Calculated properties

With r2SCAN meta-GGA, we obtain for the (101) LaPtSi3 surface in I4mm, tetragonal a surface energy of 1.24 J/m².
In the lab, CoP (Pnma) shows a volume of 11.66 Å³/atom (diffraction). Calculations on CoP in Pnma, orthorhombic with r2SCAN meta-GGA yield a volume of 11.3 Å³ per atom.
Experimentally, CdGa2S4 (I-4) has a volume of 22.37 Å³/atom (diffraction). Calculations on CdGa2S4 in P-42m, tetragonal with HSE06+D3 yield a volume of 21.9 Å³ per atom.
With r2SCAN meta-GGA, we obtain for the defect of charge −1 in silicon comprising 2 added Na, 1 added H and 1 missing Si (geometry 498312) an energy from the start of -1.23 eV.
Calculations on PbFCl-type BaClH with vdW-DF-cx yield an energy of formation of -1.75 eV per atom.
With r2SCAN meta-GGA, we obtain for As5Cu4Np2 in I4/mmm, tetragonal a density of 9.19 g/cm³, a cohesive energy of 4.08 eV/atom and a states at Fermi level of 0.42 per eV per atom.
With PET-MAD, harmonic, on a structure that the potential relaxed and DFT didn't, we obtain for Cl2IZr3 in C2/m, monoclinic a lowest optical phonon at Γ (negative if imaginary) by a learned potential of 67 cm⁻¹, a highest phonon at Γ without the LO shift by a learned potential of 279 cm⁻¹, a lowest phonon among the waves that double the cell (negative if imaginary) by a learned potential of 8 cm⁻¹, a most imaginary phonon (negative, or 0 if there is none) by a learned potential of 0 cm⁻¹, a top of the phonon spectrum by a learned potential of 279 cm⁻¹ and a mean phonon frequency by a learned potential of 163 cm⁻¹.
Calculations on AlGaN with 85% Al content doped with 10^18 cm⁻³ of silicon and grown at 1050 °C under Δμ(N) = −1 eV with r²SCAN (Freysoldt) (remark: the most electrons that any dose of the donor gives) yield a log10 of the doping limit per cm³ of 17.25.
With r²SCAN+rVV10, we obtain for KSrPSe4 in P21/m an energy of formation of -1.17 eV per atom.
With effective-mass theory with HSE06 parameters and dopant level, we obtain for silicon containing 3×10¹³ gallium atoms/cm³ and strained by +0.3% (remark: the next with an even envelope) a splitting to the next level of 21.7 meV.
In experiments on N2Sr2Zn (I4/mmm), the volume is 19.24 Å³/atom (diffraction). Calculations on N2Sr2Zn in I4/mmm, tetragonal with r²SCAN+rVV10 yield a volume of 18.7 Å³ per atom.
Calculations on H4K2Zn in P2_1/m, monoclinic (treated as non-magnetic) with r²SCAN+rVV10 yield a volume of 17.1 Å³ per atom.